Crystal	Symmetry	Theory	Volume [Å³/atom]	experiment
TiSnSiO6	P1	DFT-PBEsol	14.7	-
ordered CoBr0.5Cl2.5	Amm2	rev-vdW-DF2	21.9	-
ScGaO3 (scandium gallium oxide)	R32	TPSS	10.9	-
chalcopyrite CuGaSe2	-	DFT-PBEsol	21.5	volume = 21.76 Å³/atom (293 K, diffraction)
weberite-type La3TaO7	-	DFT (r2SCAN)	15.0	-
ordered In0.25Ga0.75Se0.5S0.5	P3m1	DFT (LDA)	23.3	-
ordered Hf0.2Zr0.8N	I4/m	DFT-PBEsol	11.7	-
ordered Hf0.5Zr0.5Cl4	P2	PET-MAD-S 1.6+D3(BJ) (machine-learned potential)	27.3	-
ordered Cd0.75Zn0.25Te0.75S0.25	R3m	DFT (r2SCAN)	30.6	-
Tl3Al2GaSe5Te	Cm	PBE+D3(BJ)	28.4	-
TiO2	P3221	DFT (LDA)	19.1	TiO2 (P42/mnm): volume = 10.39 Å³/atom (diffraction)
Al3GaAs4	P-43m	DFT (r2SCAN)	22.9	-
Sb2Se3	Pnma	PET-OMat-S+D3(BJ) (machine-learned potential)	26.4	volume = 26.92 Å³/atom (diffraction)
wurtzite SnC	P63mc	DFT-PBEsol	15.8	-
PtNiCu2	Cm	EAM (force field)	11.7	-
Pt-Bi compound PtBi2	I4/mmm	MACE-MPA-0 (machine-learned potential)	25.9	PtBi2 (Pa-3): volume = 25.08 Å³/atom (diffraction)
PdNiSi2 (palladium nickel silicide)	Pmc2_1	DFT-PBEsol	13.2	-
CoNiSi2	Pmm2	PET-OMat-S (machine-learned potential)	11.4	-
ordered ZrGe0.5Si1.5N4	Pm	DFT-PBE	12.8	-
ordered Al0.5Ga0.5N	R-3m	PET-OMat-S (machine-learned potential)	9.1	-
Al2GaAs3 (aluminum gallium arsenide)	Cmc2_1	DFT-PBE	23.6	-
NiSi2 (nickel silicide)	P-3m1	DFT-PBE	12.8	NiSi2 (Fm-3m): volume = 13.17 Å³/atom (diffraction)
zinc-blende Sn0.5Ge0.5	-	DFT (r2SCAN)	28.8	-
Sr3InN3 (strontium indium nitride)	P6_3/m	DFT-PBEsol	20.0	-